Calculated properties

[r2SCAN meta-GGA] Cs4Cd2Br3Cl5 (Pm): formation enthalpy = -1.81 eV per atom
[HSEsol] CsTaCl₆ (P6₃mc): calculated electronic band gap = 4.11 eV
[vdW-DF-cx] LiPb₂TaO₅ (P4mm): density ρ = 8.54 g/cm3, decomposition energy ΔE_d (compound minus competing phases) = 69 meV/atom
[r2SCAN meta-GGA] MoFeP₂ (P6₃/mmc): highest magnetic moment on any atom = 1.81 Bohr magnetons, μ_0M_s = 0.00 T, absolute value of the spin polarization at E_F = 0.0 %, FM stabilisation energy against the most favourable competing order = -10 meV per magnetic atom
[r2SCAN+rVV10] Na₃Mn₃BiP₂ (C2/m): FM stabilisation energy against the most favourable competing order = -455 meV per magnetic atom
[r2SCAN+U] Ni₃Mn₄O₈ (R3̄m): density ρ = 5.56 g/cm3, decomposition energy ΔE_d (compound minus competing phases) = 41 meV/atom
[r2SCAN meta-GGA] Li2MgVH6 (R3): density ρ = 1.78 g/cm3, decomposition energy ΔE_d (compound minus competing phases) = 26 meV/atom, cohesive energy E_c = 2.68 eV per atom
[r2SCAN+D3] Sb₂(NH₃)NH₂Cl₁₁ (P1): formation enthalpy = -0.66 eV per atom
[r2SCAN meta-GGA] Ti4Nb2HgSn (Pmmm): formation enthalpy = -0.17 eV per atom
[r2SCAN meta-GGA] KBaFe₄O₈ (R3): formation enthalpy = -1.85 eV per atom
[the Hubbard-I limit (on PBEsol, with multiplets scaled to measurement)] Tl3PrTe4 (R-3m): valence of the f ion in the Hubbard-I limit = 3, VB → f electron transfer energy in the Hubbard-I limit = 2.7 eV
[r2SCAN meta-GGA] Ba₃Ge₁₅Si₈ (Pm3̄n): formation enthalpy = -0.11 eV per atom
[DFT (PBE)] MgMn₂Ti₂O₈ (P1̄): calculated smallest direct band-gap energy E_g,dir = 1.14 eV
[DFT (PBE)] BeGa₂O₄ (Fd3̄m): net magnetic moment μ = 0.00 Bohr magnetons per atom
[r2SCAN+U] CsCr(CO₃)₂ (R3̄): volume = 13.8 Å^3/atom
[r2SCAN+rVV10] LaRuGe (P4/nmm): net magnetic moment μ = 0.00 Bohr magnetons per atom
[r2SCAN+rVV10] BaCa(CO3)2 (R3m): formation enthalpy = -2.43 eV per atom
[DFT (PBE)] NiFe₂O₂F₄ (C2/m): highest magnetic moment on any atom = 3.47 Bohr magnetons, μ_0M_s = 0.00 T, FM stabilisation energy against the most favourable competing order = -159 meV per magnetic atom
[DFT (PBE)] TiFe6Co3 (Pmmm): volume = 11.8 Å^3/atom
[r2SCAN meta-GGA] hexagonal FeGe (P6/mmm) (remark: the magnetic order is undecided): highest magnetic moment on any atom = 2.34 Bohr magnetons, μ_0M_s = 0.00 T, absolute value of the spin polarization at E_F = 0.0 %, FM stabilisation energy against the most favourable competing order = -0.7 meV per magnetic atom; vs lab value: ordered moment = 1.67 μB (hexagonal, for Fe, 4.2 K); FeGe (cubic B20, P213): saturation moment per atom = 0.5 μB
[r2SCAN+rVV10] K6Si2OS6 (P21/c): formation enthalpy = -1.56 eV per atom
[r2SCAN meta-GGA] IrOsSbTe₃ (P2₁): volume = 22.3 Å^3/atom
[r2SCAN+rVV10] KTbS₂ (R3̄m) (remark: 4f moments left out): net magnetic moment μ = 0.00 Bohr magnetons per atom
[r2SCAN+rVV10] Mg(BH₄)₂ (P4̄n2): formation enthalpy = -0.24 eV per atom
[r2SCAN meta-GGA] defect chalcopyrite HgIn₂Se₄: net magnetic moment μ = 0.00 Bohr magnetons per atom
[HSE06 hybrid DFT] Ga(IO3)3 (P63): calculated electronic band gap = 4.68 eV; vs lab value: optical gap = 3.94 eV (at an unstated temperature, by optical measurement)
[isotropic Eliashberg theory in r2SCAN] LaGa₂ (P6/mmm): superconducting critical temperature T_c (isotropic Migdal–Eliashberg, r2SCAN) = 2.6 K
[r2SCAN meta-GGA] CuIrO₂ (R3̄m): net magnetic moment μ = 0.00 Bohr magnetons per atom
[r2SCAN+rVV10] PbSbO2I (Cmcm): volume = 21.6 Å^3/atom
[r2SCAN meta-GGA] LaMnGa3 (P4/nmm): net magnetic moment μ = 0.00 Bohr magnetons per atom
[r2SCAN meta-GGA] LiTiAu₂Sn₂ (P4̄m2), ISPIN = 1: volume = 21.0 Å^3/atom
[r2SCAN meta-GGA] Sr₂Hg₂Te₃F₂ (I4̄m2): net magnetic moment μ = 0.00 Bohr magnetons per atom